crystal & space group & functional & calculated E_g^dir [eV] & expt. \\
\hline
WSb2O6 & Pc & DFT-r2SCAN & 2.21 & WSb2O6 (P-1): band gap 2.38 eV (nanostructure, UV-vis absorption edge of a suspension) \\
LiNa2SbSe3 & Pna21 & DFT-HSE06 & 2.91 & - \\
ice VIII (H2O) & - & DFT-HSE06 & 7.54 & H2O (ice, P63/mmc): optical gap 7.4 eV (ultraviolet absorption edge) \\
WSI & F-43m & DFT-HSE06 & 2.02 & - \\
InKCl2 & Cmcm & DFT-HSE06 & 2.33 & - \\
MoLu2Ba3O9 & P-3m1 & DFT-HSE06 & 3.09 & - \\
CrAuSe4 & P2/m & DFT-HSE06 & 1.36 & - \\
scheelite YLiF4 & - & DFT-HSE06 & 10.34 & optical gap 10.5 eV (host band transition energy) \\